Computed values

RhTaO$_{4}$ (#65)
functional: GGA-PBEsol
mass per unit volume: 8.732 g/cc
average nearest-neighbor distance ⟨d$_{NN}$⟩: 1.988 Å
unit-cell edge length a: 6.494 Å
lattice parameter b: 6.573 Å
unit-cell parameter c: 3.099 Å
mean distance between the tantalum site and the 6 closest atoms: 1.993 Å

L12 PtPd$_{3}$, (001) biaxial strain, ε = -1%
functional: optB86b-vdW
remark: doubtful
average Fermi velocity: 2.550 10⁵ m/s

NiRuAl2 (I-4m2)
functional: HSEsol
volume per atom: 13 Å³/atom

Ca$_{2}$AlSbO$_{6}$ (#12)
functional: r²SCAN
remark: without LO-TO splitting
highest Γ-point phonon frequency: 805 cm^-1

Cs$_{3}$RbS$_{2}$ (#115), at p = 0.5 GPa
functional: GGA-PBEsol
calculated bandgap: 2.0 eV

WVC (P-3m1)
functional: HSE
ΔH$_{f}$: -0.4 eV per atom

Y$_{2}$PSb (#123)
functional: LDA
elastic stiffness c33: 202.0 GPa
elastic stiffness c44: 34.93 GPa
ν$_{VRH}$: 0.238
v$_{L}$ (polycrystal): 5.199 km/s
transverse sound velocity v$_{t}$ of the polycrystalline aggregate: 3.050 km/s
elastic Debye temperature θ$_{D}$: 346.1 K

BaAl$_{2}$Cd$_{2}$ (#139)
functional: LDA
volume per atom: 24 Å³/atom

antifluorite Sr$_{2}$Si, +1.6% equibiaxial strain in (001), other strain components zero
functional: r²SCAN
average nearest-neighbor distance ⟨d$_{NN}$⟩: 3.339 Å
smallest first-neighbour distance of strontium: 3.339 Å
maximum first-shell bond length around strontium: 3.339 Å

CaCu2SiSe4 (I-42m)
functional: SevenNet-0 (machine-learned potential)
remark: doubtful: it relaxed to a cell whose proportions differ from the given one's by over 8%
frequency of the lowest Γ-point optical mode (negative values denote imaginary frequencies): 45.47 cm^-1

Cs$_{2}$PdF$_{6}$ (#164), at p = 10 GPa
functional: r²SCAN
unit-cell edge length a: 5.871 Å
unit-cell parameter c: 4.532 Å
mass per unit volume: 5.968 g/cc
average nearest-neighbor distance ⟨d$_{NN}$⟩: 2.111 Å
smallest first-neighbour distance of fluorine: 1.904 Å
maximum first-shell bond length around fluorine: 1.904 Å

Ag$_{2}$CuAsSe$_{4}$ (#82)
functional: GGA-PBEsol
frequency of the lowest Γ-point optical mode (negative values denote imaginary frequencies): 12.35 cm^-1

CsLiSO$_{4}$ (#216)
functional: GGA-PBEsol
bulk modulus K: 40 GPa

Al$_{2}$NP (#31), (001) biaxial strain, ε = -1%
functional: r²SCAN
volume per atom: 14 Å³/atom

InGa$_{2}$As$_{3}$ (#36)
functional: r²SCAN
ΔH$_{f}$: -0.4 eV per atom

PbZn$_{2}$CdSe$_{2}$Te$_{2}$ (#8)
functional: GGA-PBEsol
average distance from Cd to its 4 nearest neighbors: 2.807 Å
average distance from Zn to its 4 nearest neighbors: 2.581 Å

ordered Hf2Te0.25Se0.25S0.5 (Imm2)
functional: SevenNet-l3i5 (machine-learned potential)
transverse sound velocity v$_{t}$ of the polycrystalline aggregate: 2.147 km/s
elastic Debye temperature θ$_{D}$: 258.6 K

In$_{4}$Al$_{2}$PBi$_{5}$ (#156)
functional: LDA
ΔH$_{f}$: 0.0 eV per atom

ReWSe$_{2}$Te$_{2}$ (#156)
functional: rVV10
volume per atom: 24 Å³/atom

WMoIrCu (Pmmm)
functional: SevenNet-l3i5 (machine-learned potential)
bulk modulus K: 290 GPa

YNi$_{4}$Sn (#65)
functional: HSE
calculated bandgap: 0.0 eV

ZrNbGa$_{2}$Sb$_{2}$ (#99)
functional: HSE
bulk modulus K: 109 GPa

Ca$_{2}$ZrSnN$_{4}$ (#10), at p = 4 GPa
functional: MACE-MPA-0 (machine-learned potential)
remark: without LO-TO splitting
highest Γ-point phonon frequency: 581 cm^-1

BiTaO4 (Cm)
functional: HSE
calculated bandgap: 4.2 eV
observed: BiTaO4 (P-1): band gap = 2.77 eV (powder, UV-visible diffuse reflectance)